Computed values

At the DFT (PBEsol) level, Cu2InGaTe4 (I-4) shows a V/N of 28 Å3/atom. According to DFT (PBEsol), 8H-SiC has a V/N of 10 Å3/atom. Experimentally, SiC (P63mc) has a volume of 10.34 Å³/atom (8-layer polytype, diffraction).